Calculated properties

Mg(VO)₂(PO₄)₂ (P2₁/c, monoclinic), temperature: 300 by Boltzmann equation in PET-OMat, on a structure that the potential relaxed and DFT didn't => average phonon linewidth-to-frequency ratio at 300 K from the Boltzmann transport equation with a machine-learned interatomic potential 1.99 %, relative coherence contribution to the lattice thermal conductivity at 300 K (BTE, machine-learned potential) 14.03 %, τ_4ph⁻¹/τ_tot⁻¹ for heat-carrying phonons at T = 300 K (machine-learned potential, Boltzmann equation) 9.4 %, cutoff MFP giving half of the total lattice thermal conductivity at 300 K by the BTE with a machine-learned force field 16.1 nm
Li4MgZr15N20 (P4/m) by r²SCAN => mass density 6.14 g/cm3, formation energy with respect to competing phases 20 meV/atom, cohesive energy per atom 6.49 eV per atom, density of states at the Fermi level 0.13 per eV per atom
Ni₃Sb (I4/mmm, tetragonal) by r²SCAN => elastic shear modulus 56.4 GPa, E-modulus 154 GPa
Rb₃As₉P₂ (Pbcn, orthorhombic) by an optimally tuned hybrid (PBE-based, with a spin-orbit correction) => calculated band gap indirectness (E_dir − Eg) from the optimally tuned hybrid 0.00 eV
ScNb2O2N3 (Cmcm) by r²SCAN => E_f -2.1 eV per atom
Ge5Si (Pbam) by HSE06 => calculated energy band gap 0.9 eV
tetragonal TmAgTe₂, carriers: holes by a thermal average over PBEsol's bands (fitted to HSE06's) => conductivity effective mass of holes from the HSE06 band structure 0.417 m0
LuHfPO₂ (P3m1, trigonal), temperature: 300 by r2SCAN+rVV10 => maximum directional lattice thermal conductivity at 300 K from the Boltzmann transport equation with r2SCAN 12.32 W/(m K), average lattice thermal conductivity κL at 300 K without isotope scattering (Boltzmann transport equation, r2SCAN) 12.11 W/(m K), Γ_4ph/Γ_total of heat-carrying phonons at 300 K (r2SCAN, BTE) 4.0 %, thermal-conductivity-weighted median phonon mean free path at 300 K from r2SCAN BTE calculations 57.0 nm, κ_lat along the a axis at 300 K from the phonon Boltzmann equation in r2SCAN 12.32 W/(m K), κph(300 K) parallel to b from the Peierls–Boltzmann equation at the r²SCAN level 12.32 W/(m K)
Al7Te10 (R32) by r2SCAN+rVV10 => cell volume per atom 32 Å3/atom
MnTiGeO₅ (Pnma, orthorhombic) by r2SCAN+U => elastic shear modulus 50 GPa, E-modulus 133 GPa
Pt2SeS (P-4m2) by G0W0 with spin-orbit coupling => calculated energy band gap 1.1 eV
zinc-blende GaAs (F-43m) by HSEsol => cell volume per atom 22 Å3/atom; vs experiment: volume 22.59 Å³/atom (diffraction)